crystal; space group; case; measured; method; cell volume per atom [Å^3/atom]
Bi2FeAlO6 (bismuth iron aluminum oxide); #12; -; -; PBEsol; 13.1
B1 C2 Mn6 Si1; #38; -; -; r²SCAN; 10.2
ZrPd2Zn intermetallic; #139; NM calculation; -; r²SCAN; 16.1
F1 Mo2 O4; #15; -; -; r²SCAN+U; 15.8
I2 O6 Se1; #15; -; -; r²SCAN+rVV10; 16.7
Ba1 Be1 La1 Li1 O4; #36; -; -; PBE; 13.0
POCl3; Cmc21; -; -; rev-vdW-DF2; 26.6
KLi2AlF6 (potassium lithium aluminum fluoride); #182; -; -; r²SCAN; 13.0
Co4 O7 Sb2; #160; -; -; r²SCAN+U; 15.0
I2 O6 S1; #15; -; -; r²SCAN+rVV10; 15.9
Mn3Fe5 intermetallic; #123; -; -; r²SCAN; 12.5
MgGaSe2Br; P3m1; -; -; r²SCAN+rVV10; 24.7
LuZnGaO4 (lutetium zinc gallium oxide); #160; -; -; HSE06; 12.0
TaFeCoAl; F-43m; -; -; r²SCAN; 13.0
MnO (manganese oxide); #143; -; MnO (Fm-3m): volume = 10.98 Å³/atom (diffraction); r²SCAN+U; 13.5
Lu2Ni6Zn11 intermetallic; #166; NM calculation; -; r²SCAN; 13.8
As1 Eu2 I1; #166; -; -; r²SCAN+rVV10; 32.3
CeCoCu intermetallic; #62; -; -; r²SCAN; 16.3
SrSnO3 (strontium tin oxide); #148; -; SrSnO3 (Pnma): volume = 13.13 Å³/atom (diffraction); r²SCANh; 14.6
bridgmanite (MgSiO3); Pnma; -; volume = 8.13 Å³/atom (diffraction); HSE06; 8.1
O6 Te1 W1 Zn1; #143; -; -; r²SCAN; 13.2
B2 H7 K1; #5; -; -; PBE; 12.0
TiTaN2 (titanium tantalum nitride); #194; NM calculation; -; r²SCAN; 10.3
K3FeO4 (potassium iron oxide); #121; -; K3FeO4 (Pnma): volume = 17.15 Å³/atom (diffraction); r²SCAN+rVV10; 18.2
Co1 Ge1 Na1 O4; #36; -; -; r²SCAN; 9.3
rocksaline MgWN2; -; -; -; PBE; 9.9
ZnSnN2 (zinc tin nitride); #26; -; -; HSE06; 13.4
Rb2FeF6 (rubidium iron fluoride); #139; -; -; r²SCAN; 16.7
RbCoTe2 (rubidium cobalt telluride); #2; -; -; r²SCAN+rVV10; 32.0
ordered K0.5Li0.5F; #64; -; -; r²SCAN+rVV10; 14.0
TaTc intermetallic; #221; -; volume = 15.96 Å³/atom (diffraction); r²SCAN; 15.9
Mg2VWO6; P1; -; -; r²SCAN+U; 10.5